DFT results

compound; symmetry; case; method; remark; result; measured
strontium titanium lead oxide (Sr₂TiPbO₆); Fm3̄m; in the Ba₂TiPbO₆ lattice; DFT-r2SCAN; -; "wavenumber of the lowest-lying optical phonon at the Brillouin zone centre (negative if imaginary) -152.8 cm^-1; mean electronic dielectric constant ε∞ 5.258; long-wavelength index of refraction (isotropic average) 2.293; optical birefringence (extraordinary minus ordinary) 0.000"; -
chromium zinc boride (Cr₂ZnB); P6₃/mmc; -; PET-OMat-S (machine-learned potential); without LO-TO splitting; highest phonon wavenumber at q = 0 (without LO–TO splitting) 724 cm^-1; -
Fr₂Rb₆Te₃Se; Fmm2; -; PET-MAD-S 1.6 (machine-learned potential); -; "polycrystalline transverse sound velocity 1.165 km/s; Debye characteristic temperature from elastic data 104.2 K"; -
B3 aluminum antimonide; -; -; optB88-vdW; -; volume 30 Å³ per atom; volume 28.86 Å³/atom (diffraction)
barium osmium bismuth oxide (Ba₂OsBiO₆); R3̄; -; rev-vdW-DF2+SOC; not the ground state; magnetization M 0.3 μB/atom; -
ordered CuGa₀.₅In₁.₅; P4̄m2; -; MACE-MPA-0 (machine-learned potential); -; "elastic stiffness c44 15.89 GPa; polycrystalline Poisson's ratio ν (Hill average) 0.354; aggregate compressional wave velocity VP 3.322 km/s; polycrystalline transverse sound velocity 1.580 km/s; Debye characteristic temperature from elastic data 192.7 K"; -
intermetallic V₈Au; I4/mmm; biaxially strained by -1% in the (001) plane; DFT-HSE06; -; "density of electronic states g(E) within roughly 0.2 eV on either side of the Fermi level 0.693 states/eV per atom; elastic strain energy 2.505 meV/atom; average in-plane normal stress (+ tensile, − compressive) -3.034 GPa"; -
barium metaniobate; C2/m; ε_[001] = -0.8%, uniaxial; DFT-HSE06; -; "maximum first-shell O–neighbour separation r_max 2.186 angstrom; average transverse strain 0.141 %"; -
europium iridium germanide (EuIrGe₂); R3̄m; -; DFT-HSE06; doubtful: differences from other cells or methods may come from unequal k-meshes, smearings or other settings; elastic stiffness c44 49.33 GPa; -
Ca₃SSe₂; P3̄m1; P = 1 GPa; DFT-r2SCAN; -; "wavenumber of the lowest-lying optical phonon at the Brillouin zone centre (negative if imaginary) 102.1 cm^-1; κl,avg (300 K) 9.947 W m-1 K-1; κ_lat ⊥ c at 300 K 10.37 W m-1 K-1; lattice thermal conductivity parallel to c (300 K) 9.094 W m-1 K-1; Tr(κL)/3 at 300 K with zero isotopic mass variance 10.57 W m-1 K-1"; -
rock-salt ScSe; Fm-3m; -2% biaxial strain in the (001) plane; GW (G0W0@PBEsol); -; calculated bandgap energy 0.0 eV; -
calcium orthostannate; Pbam; -; PBEsol+D3; -; E_f -2.7 eV/atom; -
Zr2WSi6; C222; on the lattice of Ta2WSi6; DFT-r2SCAN; -; wavenumber of the lowest-lying optical phonon at the Brillouin zone centre (negative if imaginary) 117.3 cm^-1; -
HfGeO4; P21212; -; DFT-r2SCAN; -; "crystallographic density Dx 8.162 g/cm3; average nearest-neighbor distance 1.911 angstrom; lattice constant a 4.623 angstrom; lattice constant b 5.025 angstrom; unit-cell edge length c 5.519 angstrom; average Hf-site bond length (6 nearest neighbors) 2.075 angstrom"; -
magnesium lanthanum niobium oxide (Mg₂LaNbO₆); R3; -; DFT-PBEsol; -; "elastic stiffness c13 66.10 GPa; elastic stiffness c33 183.7 GPa; elastic stiffness c44 53.58 GPa; polycrystalline Poisson's ratio ν (Hill average) 0.288; aggregate compressional wave velocity VP 6.235 km/s; polycrystalline transverse sound velocity 3.401 km/s"; -
manganese germanide (Mn₂Ge); P6₃/mmc; biaxially strained by -0.5% in the (0001) plane; SevenNet-0 (machine-learned potential); -; volume 13 Å³ per atom; -